* O [Cmcm], at 6 GPa: r2SCAN+D3(BJ) volume 9.5 Å³/atom
* stannite-type Cu2ZnSnSe4: MACE-MPA-0 (machine-learned potential) volume 23.9 Å³/atom; vs expt.: volume = 22.93 Å³/atom (diffraction)
* PtGe [P3m1]: LAK volume 19.7 Å³/atom; vs expt.: PtGe (Pnma): volume = 16.14 Å³/atom (diffraction)
* Sc3SnTe2 [Immm]: HSE06 volume 25.3 Å³/atom
* HfRh4Zn2Si [P4/mmm]: r2SCAN volume 13.9 Å³/atom
* TaNb5 [Cmmm]: PET-OMat-S (machine-learned potential) volume 18.3 Å³/atom
* Ag4Al3 [Immm]: PET-OMAD-S (machine-learned potential) volume 16.1 Å³/atom
* ThTlInF6 [P-6], biaxially strained by +1.5% in the (0001) plane: PBEsol volume 17.4 Å³/atom
* Ba2SrRuO6 [I4/m], -1.5% biaxial strain in the (001) plane: PBEsol (remark: not the ground state) volume 14.9 Å³/atom
* CoAuCu [P3m1], biaxially strained by +1% in the (11-20) plane: PBEsol volume 13.5 Å³/atom
* Pd4Sn [P2/m]: MACE-MPA-0 (machine-learned potential) volume 17.9 Å³/atom
* Ge2Si [I41/amd], biaxially strained by +2% in the (110) plane: Tersoff (force field) volume 22.2 Å³/atom
* Ti2InSi [P4/mmm]: MS1 volume 16.7 Å³/atom
* CsCdBi [P4/nmm]: PET-MAD-S 1.6 (machine-learned potential) volume 39.0 Å³/atom
* cubic TiS2 [Fd-3m]: WC volume 18.7 Å³/atom; vs expt.: TiS2 (C2/m): volume = 39.12 Å³/atom (diffraction)
* CaInO2I [C2/m]: r2SCAN volume 20.7 Å³/atom
* orthorhombic BaSi2 [Pnma]: CHGNet 0.3.0 (machine-learned potential) volume 29.5 Å³/atom; vs expt.: volume = 29.03 Å³/atom (diffraction)
* BAl3Sb4 [R3m], under 0.5 GPa: PBEsol volume 26.1 Å³/atom
* NiPt3Si8 [Pm-3m]: r2SCAN volume 15.3 Å³/atom
* ordered Mg2In0.5Ga0.5NbN4 [Pm]: MACE-MPA-0 (machine-learned potential) volume 13.7 Å³/atom
* ordered Cd0.2Zn0.8Se0.4Te0.6 [R3m], under uniaxial strain of +1% in the [1-100] direction: Stillinger-Weber (force field) volume 27.0 Å³/atom
* HfTi2B6 [P6/mmm]: MACE-MPA-0 (machine-learned potential) volume 9.1 Å³/atom
* NbVCl6 [I4/mmm]: r2SCAN (remark: not the ground state) volume 28.8 Å³/atom
* Ce6IrO12 [R-3]: PBEsol volume 14.3 Å³/atom
* ScHfZr3 [Cm]: PBEsol volume 22.1 Å³/atom
* Pb2Ti3O8 [C2/m]: PBEsol volume 13.5 Å³/atom
* ZrS [P4/nmm]: optB88-vdW volume 18.2 Å³/atom; vs expt.: volume = 19.88 Å³/atom (diffraction)
* Ta2NbMo3 [P4/mmm]: PBEsol volume 16.3 Å³/atom
* β-V2N [P-31m]: r2SCAN volume 10.3 Å³/atom
* BeCu2SnSeS3 [P1], at 5 GPa: PBEsol volume 17.7 Å³/atom
* SbTe5 [P2/m]: LDA volume 31.3 Å³/atom
* Mn3Si [Fm-3m], -1.2% uniaxial strain along [001]: PET-OMat-S (machine-learned potential) volume 11.0 Å³/atom; vs expt.: unstrained Mn3Si (Fm-3m): volume = 11.67 Å³/atom (diffraction)